Simulation summary

SCAN run on lacunar spinel Ta₄GaSe₈, Nb replacing Ta, x_Nb = 25% (remark: doubtful) finished: density of states within about 0.4 eV of the Fermi level = 0.368 states/eV per atom
rev-vdW-DF2 run on WNbS₂Te₂ (P3m1, no. 156), neutral vacant Te site (next to 3 Nb), 24-atom simulation cell (remark: doubtful) finished: density of states within about 0.4 eV of the Fermi level = 0.279 states/eV per atom
DFT-r2SCAN run on Nb₃TiHf₂N₆ (P3m1, no. 156), Se replacing N (site 1 of 6), 1 out of 24 finished: density of states within about 0.4 eV of the Fermi level = 0.309 states/eV per atom
r²SCAN+rVV10 run on Sn₂CuAuNi₄ (R3̄m, no. 166) finished: density of states within about 0.4 eV of the Fermi level = 0.519 states/eV per atom
revPBE run on TiGeSi (Imm2), Al substituting for Ge, 20% Al finished: density of states within about 0.4 eV of the Fermi level = 0.575 states/eV per atom
DFT (LDA) run on Zr2CSn MAX phase (P63/mmc) finished: density of states within about 0.4 eV of the Fermi level = 0.391 states/eV per atom
LAK run on beta-MnO₂ (P4₂/mnm, no. 136) finished: density of states within about 0.4 eV of the Fermi level = 0.029 states/eV per atom, largest spin moment on one atom = 2.754 μB [measured: ordered moment = 2.34 μB (for Mn)]
DFT-PBEsol run on NbTiSr₂O₆ (I4/m, no. 87) finished: density of states within about 0.4 eV of the Fermi level = 0.210 states/eV per atom
DFT-PBEsol run on Cu₂SeBr (R3m, no. 160) finished: density of states within about 0.4 eV of the Fermi level = 0.516 states/eV per atom
DFT-r2SCAN run on Mg3Sb2P4 (P-43m), neutral Mg vacancy, 36-atom cell finished: density of states within about 0.4 eV of the Fermi level = 0.270 states/eV per atom
DFT-PBE run on Nb3Mn8Al (P3m1) finished: density of states within about 0.4 eV of the Fermi level = 1.254 states/eV per atom, spin polarisation near the Fermi level = 1.48 %, largest spin moment on one atom = 0.996 μB
WC run on Si4Ge3C (P-42m), under -3% of biaxial strain in the (001) plane finished: density of states within about 0.4 eV of the Fermi level = 0.117 states/eV per atom
DFT-r2SCAN run on MoVN₂ (P3̄m1, no. 164), P replacing N, 1 out of 18 finished: density of states within about 0.4 eV of the Fermi level = 0.447 states/eV per atom
DFT-PBEsol run on NbTaCN (Pm, no. 6), O replacing C (next to 2 Nb and 4 Ta), x_O = 25% finished: density of states within about 0.4 eV of the Fermi level = 0.347 states/eV per atom
DFT-PBEsol run on LiSb (P4/mmm, no. 123) (remark: doubtful) finished: density of states within about 0.4 eV of the Fermi level = 0.337 states/eV per atom
DFT-PBEsol run on ThIr3B2 (P6/mmm), Ru substituting for Ir, 1 in 18 finished: density of states within about 0.4 eV of the Fermi level = 0.403 states/eV per atom
r²SCAN+rVV10 run on Sn₂Au₄K (I4/mcm, no. 140), neutral K interstitial, 28-atom simulation cell finished: density of states within about 0.4 eV of the Fermi level = 0.317 states/eV per atom
DFT-PBE run on rock-salt ZrN, Ti replacing Zr, 1 out of 16 (remark: doubtful: the k-mesh, or the interpolation on it, may be too coarse) finished: density of states within about 0.4 eV of the Fermi level = 0.316 states/eV per atom
DFT-PBEsol run on VTiO₄ (Pnc2, no. 30) finished: density of states within about 0.4 eV of the Fermi level = 0.419 states/eV per atom, spin polarisation near the Fermi level = 91.59 %, largest spin moment on one atom = 0.937 μB
revPBE run on Mo₂WNbS₈ (Pmm2, no. 25) (remark: doubtful) finished: density of states within about 0.4 eV of the Fermi level = 0.242 states/eV per atom
DFT-PBE run on MoNbN₂ (Pmm2, no. 25), C replacing N (next to 2 Mo and 4 Nb), x_C = 25% finished: density of states within about 0.4 eV of the Fermi level = 0.257 states/eV per atom
DFT (LDA) run on HfZrTi2Si8 (Cm), V substituting for Ti, 1 in 4 finished: density of states within about 0.4 eV of the Fermi level = 0.362 states/eV per atom
RPBE run on Hf2ZrCN2 (P3m1) finished: density of states within about 0.4 eV of the Fermi level = 0.280 states/eV per atom
r²SCAN+SOC run on VIr3 (I4/mmm) finished: density of states within about 0.4 eV of the Fermi level = 0.736 states/eV per atom
DFT-PBEsol run on Ge6SiC (P3m1) finished: density of states within about 0.4 eV of the Fermi level = 0.104 states/eV per atom
BLYP run on NiPdPtFe₃ (Pm, no. 6) finished: density of states within about 0.4 eV of the Fermi level = 0.768 states/eV per atom, spin polarisation near the Fermi level = -40.96 %, largest spin moment on one atom = 2.781 μB
r²SCAN+rVV10 run on Nb₂TaCN₂ (Immm, no. 71) finished: density of states within about 0.4 eV of the Fermi level = 0.421 states/eV per atom
DFT-PBEsol run on MoSi (P213), Bi substituting for Si, 12.5% Bi finished: density of states within about 0.4 eV of the Fermi level = 0.618 states/eV per atom
DFT (LDA) run on TiAlHf₂C₄ (Pmmm, no. 47), neutral Hf-on-Ti antisite defect, 32-atom simulation cell finished: density of states within about 0.4 eV of the Fermi level = 0.295 states/eV per atom
DFT (LDA) run on 1T-IrTe₂, neutral vacant Te site, 27-atom simulation cell finished: density of states within about 0.4 eV of the Fermi level = 0.541 states/eV per atom
DFT-r2SCAN run on Fe₂Ta (Fd3̄m, no. 227), Nb replacing Ta, 1 out of 8 finished: density of states within about 0.4 eV of the Fermi level = 0.959 states/eV per atom, spin polarisation near the Fermi level = 13.78 %, net spin moment of the cell = 30.77 μB, largest spin moment on one atom = 2.156 μB
DFT-PBEsol run on WC-type NbN (P6̄m2, no. 187), C replacing N, 1 out of 18 finished: density of states within about 0.4 eV of the Fermi level = 0.186 states/eV per atom